Compound; Space group; System; Theory; Remark; Result; lab value
ordered TiSi₀.₅Ge₀.₅; Pmmm; -; LDA; -; formation enthalpy -0.58 eV per atom; -
CdBr₂ (cadmium bromide); -; sheet; PBEsol+D3; -; average in-plane Young's modulus Y2D 30.42 N/m; -
AlB₂N₃; C2/m; -; HSEsol; -; theoretical energy gap 4.16 eV; -
ordered MgS₀.₅Se₀.₅; R3m; -; MACE-MPA-0 (machine-learned potential); without LO-TO splitting; highest-frequency Γ mode without LO–TO splitting 316 cm-1; -
Ag₅PS₄Cl₂; Amm2; under biaxial strain of +0.8% in the (010) plane; PBE; -; "lattice parameter a 7.507 Å; b-axis length 11.16 Å; unit cell dimension c 6.403 Å; ρ_calc 4.765 g/cm3; average nearest-neighbor distance 2.353 Å; distance from chlorine to the closest atom in its first coordination shell 2.616 Å"; Ag5PS4Cl2 (Amm2): a = 7.409, b = 11.143, c = 6.258 Å (diffraction, on the paper's own axes)
Co3NiCu4; C2; -0.5% biaxial strain in the (100) plane; PBEsol; -; "maximum first-shell Ni–neighbour separation r_max 2.505 Å; out-of-plane strain ε⊥ for the (100) orientation 0.321 %"; -
ordered Al₀.₂₅In₀.₅Ga₀.₂₅As; P4̄2m; uniaxially strained by +1.6% along [001], zero transverse strain; rSCAN; -; orientationally averaged effective hole mass (harmonic average) 0.101 m_0; -
LaFePtSn₂; I4̄m2; -; r²SCAN; -; net magnetic moment μ 0.58 μB per atom; -